A (112)-oriented surface of Ni4AuAl3 in No. 123 (spin polarization neglected) was studied in r²SCAN, where its surface energy γ equals 1.68 J/m².
Within r²SCAN, a (211)-oriented surface of antiperovskite Pr3InN in No. 221 is found to have a vacuum work function of 2.67 eV.
Within r2SCAN+U, perovskite calcium titanium oxide in No. 62 is found to have a bulk modulus of 190 GPa. As measured, CaTiO3 (Pnma) has a bulk modulus of 171 GPa (high-pressure diffraction).
Sr3Ga2O6 in I4/mmm (start: r²SCAN) was studied in GW (G0W0 from r2SCAN), where its calculated Eg equals 3.43 eV.
La2O2(O2) in No. 12 was studied in r²SCAN, where its ρ_calc equals 6.10 g/cc, its decomposition energy (negative if stable) equals -67 meV per atom and its cohesion energy equals 6.35 eV atom⁻¹.
Gd2ICl5 in No. 6 was studied in PBEsol ΔSCF, scaled to measurement, where its predicted lowest Ce³⁺ 4f → 5d excitation energy equals 3.36 eV.
Within RPBE, a (111)-oriented surface of Ni7Pt in No. 225 is found to have an O adsorption energy (RPBE) of 0.027 eV.
Sr3Be2O5 in No. 14 was studied in G0W0 from r2SCAN (with r2SCAN's spin-orbit coupling added), where its calculated Eg^dir (G0W0+SOC) equals 6.66 eV and its calculated G₀W₀+SOC gap difference Eg(direct) − Eg(fundamental) equals 0.12 eV.
pyrite-type magnesium ditelluride (start: HSE06) was studied in G0W0 from HSE06 with spin-orbit coupling, where its calculated Eg equals 2.22 eV.
Within r2SCAN+rVV10, Cd3Te2S in Cc is found to have a bulk modulus of 48 GPa.
Within BEEF-vdW, La3Ni2B2N3 in No. 139 (compare: mixture) is found to have a BEEF-vdW formation energy of -1.006 eV atom⁻¹, a formation energy uncertainty from the BEEF-vdW ensemble of 0.135 eV atom⁻¹, a spread of ΔE = E − E(competing-phase mixture) of 14 meV per atom and a proportion of ensemble members predicting it to be more stable than the competing-phase mixture of 26 %.
Within RPBE, a (001)-oriented surface of Ta6Nb3Te2S3 in No. 11 (remark: on (001), next to Nb) is found to have an activation barrier Ea for dissociating gaseous H2O on the surface, calculated with the RPBE functional of 0.58 eV, a RPBE energy barrier for H2O dissociation from the molecularly adsorbed state of 0.95 eV, an ETS for H2O dissociation in RPBE of 0.581 eV and a dissociative chemisorption energy of H2O with fragments on neighbouring sites at the RPBE level of -0.52 eV.
Within r2SCANh, Ag3BiSe4 in No. 12 is found to have an atomic volume of 23.3 Å^3/atom.
YTaC2 in R-3m was studied in r2SCAN+rVV10, where its elastic shear modulus equals 168 GPa and its modulus of elasticity in tension equals 403 GPa.
A (20-1)-oriented surface of V5Se4 in No. 12 was studied in RPBE, where its N adsorption energy (RPBE) equals 1.16 eV.
Within r²SCAN, ZrMnPt6 in P4/mmm is found to have a ρ_calc of 17.47 g/cc, a decomposition energy (negative if stable) of -5 meV per atom, a cohesion energy of 6.20 eV atom⁻¹ and a DOS at EF of 0.68 per eV per atom.